{"compound": "rhombohedral IrF3 (iridium fluoride)", "space_group": "R-3c", "method": "DFT (PBEsol)", "remark": "without LO-TO splitting", "highest Γ-point phonon frequency [cm^-1]": 569}
{"compound": "tetragonal TiMn2Cd intermetallic", "space_group": "P4/mmm", "method": "DFT (PBEsol)", "remark": "doubtful; without LO-TO splitting", "highest Γ-point phonon frequency [cm^-1]": 262}
{"compound": "tetragonal Li4UO5 (lithium uranium oxide)", "space_group": "I4/m", "system": "+2.25% biaxial strain in the (001) plane", "method": "DFT (PBEsol)", "remark": "without LO-TO splitting", "highest Γ-point phonon frequency [cm^-1]": 690}
{"compound": "Ag7Au", "space_group": "C2/m", "method": "SevenNet-0 (machine-learned potential)", "remark": "without LO-TO splitting", "highest Γ-point phonon frequency [cm^-1]": 151}
{"compound": "rhombohedral Zn2Cd3S3Te2", "space_group": "R3m", "method": "PET-OMAD-S (machine-learned potential)", "remark": "without LO-TO splitting", "highest Γ-point phonon frequency [cm^-1]": 305}
{"compound": "rhombohedral Mg7Se6Te", "space_group": "R3m", "method": "SevenNet-l3i5 (machine-learned potential)", "remark": "without LO-TO splitting", "highest Γ-point phonon frequency [cm^-1]": 304}
{"compound": "monoclinic Co2PtFe8 intermetallic", "space_group": "C2/m", "method": "EAM (force field)", "remark": "without LO-TO splitting", "highest Γ-point phonon frequency [cm^-1]": 305}
{"compound": "orthorhombic K2S3 (potassium sulfide)", "space_group": "Cmc2_1", "system": "+1.6% uniaxial strain along [100]", "method": "DFT (PBEsol)", "remark": "without LO-TO splitting", "highest Γ-point phonon frequency [cm^-1]": 449}
{"compound": "cubic Pt5O8 (platinum oxide)", "space_group": "F-43m", "method": "PET-OMat-S (machine-learned potential)", "remark": "without LO-TO splitting", "highest Γ-point phonon frequency [cm^-1]": 538}
{"compound": "orthorhombic NiPd4In intermetallic", "space_group": "Cmmm", "method": "PET-OMat-S (machine-learned potential)", "remark": "without LO-TO splitting", "highest Γ-point phonon frequency [cm^-1]": 202}
{"compound": "orthorhombic TiFe2Si3 (titanium iron silicide)", "space_group": "Cmmm", "method": "DFT (LDA)", "remark": "without LO-TO splitting", "highest Γ-point phonon frequency [cm^-1]": 458}
{"compound": "tetragonal Mg2NaAlTe4 (magnesium sodium aluminum telluride)", "space_group": "I-42m", "method": "DFT (PBEsol)", "remark": "without LO-TO splitting", "highest Γ-point phonon frequency [cm^-1]": 311}
{"compound": "tetragonal Fe7Co5MnNi intermetallic", "space_group": "P4mm", "method": "PET-OMat-S (machine-learned potential)", "remark": "without LO-TO splitting", "highest Γ-point phonon frequency [cm^-1]": 278}
{"compound": "monoclinic ScCuS2O8", "space_group": "C2/m", "method": "MACE-MPA-0 (machine-learned potential)", "remark": "doubtful: it relaxed to a cell whose proportions differ from the given one's by over 8%; without LO-TO splitting", "highest Γ-point phonon frequency [cm^-1]": 1144}
{"compound": "tetragonal TaWB (tantalum tungsten boride)", "space_group": "P4/mbm", "method": "DFT (r2SCAN)", "remark": "without LO-TO splitting", "highest Γ-point phonon frequency [cm^-1]": 586}
{"compound": "tetragonal TaCuGa2 intermetallic", "space_group": "P4/mmm", "method": "PET-OMat-S (machine-learned potential)", "remark": "without LO-TO splitting", "highest Γ-point phonon frequency [cm^-1]": 226}
{"compound": "monoclinic HfPdNi2Si4 (hafnium palladium nickel silicide)", "space_group": "Pm", "method": "PET-OMat-S (machine-learned potential)", "remark": "without LO-TO splitting", "highest Γ-point phonon frequency [cm^-1]": 428}
{"compound": "rock-salt RbF", "space_group": "Fm-3m", "method": "DFT (PBEsol)", "remark": "without LO-TO splitting", "highest Γ-point phonon frequency [cm^-1]": 147, "observed": "highest zone-centre phonon 156 cm⁻¹ (far-infrared reflection)"}
{"compound": "trigonal Eu2CuH6 (europium copper hydride)", "space_group": "P-3m1", "method": "MACE-MPA-0 (machine-learned potential)", "remark": "without LO-TO splitting", "highest Γ-point phonon frequency [cm^-1]": 1173}
{"compound": "orthorhombic Zn2CdS3 (zinc cadmium sulfide)", "space_group": "Cmc2_1", "method": "SevenNet-0+D3(BJ) (machine-learned potential)", "remark": "without LO-TO splitting", "highest Γ-point phonon frequency [cm^-1]": 304}
{"compound": "trigonal Fe7Ni2 intermetallic", "space_group": "P-3m1", "method": "SevenNet-l3i5 (machine-learned potential)", "remark": "without LO-TO splitting", "highest Γ-point phonon frequency [cm^-1]": 246}
{"compound": "CS2", "space_group": "Cmce", "method": "DFT (LDA)", "remark": "doubtful: it relaxed to a cell whose proportions differ from the given one's by over 8%; without LO-TO splitting", "highest Γ-point phonon frequency [cm^-1]": 1554, "observed": "highest zone-centre phonon 1530 cm⁻¹ (ATR infrared)"}
{"compound": "hexagonal MoPd3 intermetallic", "space_group": "P6_3/mmc", "method": "EAM (force field)", "remark": "without LO-TO splitting", "highest Γ-point phonon frequency [cm^-1]": 195}
{"compound": "Fe4PtPd2Ni3", "space_group": "P4mm", "method": "DFT (PBEsol)", "remark": "without LO-TO splitting", "highest Γ-point phonon frequency [cm^-1]": 283}